Calculated properties

HSE gives monoclinic K₂YPaS₄ (P2/m) a calculated band gap of 0.00 eV.
HSE predicts that monoclinic UBr₂F₂ (C2/m) has a calculated band gap of 3.08 eV.
GW (G₀W₀@r2SCAN) predicts that chalcopyrite CdGeP₂ (I4̄2d) has a calculated band gap of 1.65 eV. Experiment gives it a band gap of 1.72 eV (chalcopyrite).
HSE predicts that NaLa2SbO6 (R-3) has a calculated band gap of 5.78 eV.
r²SCAN gives DyOs2Si2 (I4/mmm) (remark: 4f levels left out) a calculated band gap of 0.00 eV.
HSE gives monoclinic CuInZrSe₃ (P2₁/m) a calculated band gap of 0.65 eV.
HSE predicts that monoclinic LiIn₂GaI₄ (P2/m) has a calculated band gap of 1.37 eV.
r²SCAN predicts that triclinic Fe₂Ni₄Al₂₇ (P1) has a calculated band gap of 0.00 eV.
HSE gives C18H18AuN6NaO2S6 (P-1) a calculated band gap of 2.25 eV.
r²SCAN predicts that C14 ZrFe2 (P63/mmc) has a calculated band gap of 0.00 eV.
HSE gives monoclinic K₃NaPa₂Te₆ (C2/m) a calculated band gap of 2.50 eV.
HSE gives C17H14CoN2O4 (P-1) a calculated band gap of 3.22 eV.
HSE predicts that KAg3VSe4 (P-43m) has a calculated band gap of 1.31 eV.
r2SCAN+U predicts that Cs2Cu3VF12 (C2/m) has a calculated band gap of 1.16 eV.
HSE predicts that C26H34I2N6Ni (P-1) has a calculated band gap of 3.56 eV.
r2SCAN+rVV10 gives triclinic C₄₀H₃₄N₄ (P1̄) a calculated band gap of 1.47 eV.
HSE gives rhombohedral GdCr₃(BO₃)₄ a calculated band gap of 4.79 eV.
HSE predicts that CsWBr6 (C2/c) has a calculated band gap of 1.13 eV.
HSE gives rhombohedral NaLa₂PaO₆ (R3) a calculated band gap of 5.38 eV.
HSE gives monoclinic CsSrVS₄ (P2₁/m) a calculated band gap of 2.43 eV.
r2SCAN+rVV10 predicts that tetragonal KBa₂AsO (P4/mmm) has a calculated band gap of 0.73 eV.
r2SCAN+rVV10 gives triclinic C₁₀H₄F₄O₂ (P1̄) a calculated band gap of 4.02 eV.
HSE predicts that rhombohedral Ba₂MgB₆O₁₂ (R3̄) has a calculated band gap of 7.19 eV. Measurements on Ba2MgB6O12 (R-3) find an optical gap of 6.97 eV (single crystal, UV transmission cut-off).
GW (G₀W₀@r2SCAN) predicts that monoclinic Na₂ZnGeO₄ (Pc) has a calculated band gap of 5.67 eV.